FeCr2O4 (Cmcm) was studied in r2SCAN+U, where its average volume per atom equals 9.6 Å³/atom. Experiment gives FeCr2O4 (Fd-3m) a volume of 10.50 Å³/atom (diffraction).

Au3 Lu1 O6 (#12) was studied in r²SCAN, where its average volume per atom equals 13.9 Å³/atom.

Ag2 Si1 Sr1 Te4 (#121) was studied in r²SCAN, where its average volume per atom equals 31.1 Å³/atom.

Within r2SCANh, ZrTa7V7WO40 (P1) is found to have an average volume per atom of 16.2 Å³/atom.

Within r2SCAN+rVV10, Ge (#16) is found to have an average volume per atom of 23.3 Å³/atom. Experimentally, Ge (Fd-3m) has a volume of 22.63 Å³/atom (298 K, diffraction).

Within r2SCAN+rVV10, Hg2 In3 S12 Sc1 Sn2 (#44) is found to have an average volume per atom of 23.5 Å³/atom.

Within r²SCAN, C40 TaGe₂ is found to have an average volume per atom of 16.1 Å³/atom. In the lab, it shows a volume of 15.79 Å³/atom (diffraction).

CdGa4S7 (C2) was studied in r²SCAN, where its average volume per atom equals 22.3 Å³/atom.

Ni3SbAs (Amm2) was studied in r²SCAN, where its average volume per atom equals 14.3 Å³/atom.

Mg3 O12 Pb1 Ti4 (#148) was studied in r²SCAN, where its average volume per atom equals 11.9 Å³/atom.

Within r2SCAN+rVV10, Cd1 Cl4 Li2 (#227) is found to have an average volume per atom of 21.2 Å³/atom.

Within r2SCANh, chalcopyrite CuBSe₂ (#122) is found to have an average volume per atom of 16.9 Å³/atom.

BaLa3Ga4 (Pmm2) was studied in r2SCAN+rVV10, where its average volume per atom equals 29.3 Å³/atom.

Al1 Cu1 Ni2 (#123) was studied in r²SCAN, where its average volume per atom equals 11.2 Å³/atom.

SrTh3CN3 (Pm-3m) was studied in HSEsol, where its average volume per atom equals 17.6 Å³/atom.

As2 O4 Zn1 (#62) was studied in r2SCAN+rVV10, where its average volume per atom equals 14.1 Å³/atom. In the lab, As2 O4 Zn1 (P21/c) shows a volume of 14.33 Å³/atom (diffraction).

Within r²SCAN, spinel CdIn₂Se₄ (#227) is found to have an average volume per atom of 26.7 Å³/atom.

As1 C3 F8 N3 (#15) was studied in HSE06+D3, where its average volume per atom equals 13.5 Å³/atom.

Within r2SCAN+rVV10, Cd2Zn2(SH)S3Br (P21/m) is found to have an average volume per atom of 22.1 Å³/atom.

Within r²SCAN, BaMn4FeGeAs2 (P4/mmm) is found to have an average volume per atom of 18.8 Å³/atom.

Within r²SCAN, Ba2 O9 Sr3 (#5) is found to have an average volume per atom of 15.7 Å³/atom.

O15 S2 Te3 (#11) was studied in r2SCAN+D4, where its average volume per atom equals 12.8 Å³/atom.

Within HSE06, Cu2 Pb1 S4 Si1 (#121) is found to have an average volume per atom of 20.1 Å³/atom.

Mo4NiGe3 (I4/mcm) was studied in r²SCAN, where its average volume per atom equals 14.4 Å³/atom.

Within r²SCAN, TiMnNi4Cu3Al5 (R3m) is found to have an average volume per atom of 12.4 Å³/atom.

Within r²SCAN, Co3 N4 W1 (#31) is found to have an average volume per atom of 11.5 Å³/atom.

OsSbSe (P21/c) was studied in r2SCAN+rVV10, where its average volume per atom equals 20.2 Å³/atom.

Ge1 Lu1 Se3 (#14) was studied in HSE06+D3, where its average volume per atom equals 23.2 Å³/atom.

Within r²SCAN, Sb1 Sn2 Y3 Zr2 (#63) is found to have an average volume per atom of 25.6 Å³/atom.

Within r2SCANh, O24 Pd1 Sn5 Sr12 (#2) is found to have an average volume per atom of 14.6 Å³/atom.

Rh1 Ru3 (#38) was studied in r²SCAN, where its average volume per atom equals 13.5 Å³/atom.

Li2 Na1 Sb1 (#225) was studied in r2SCAN+rVV10, where its average volume per atom equals 19.4 Å³/atom.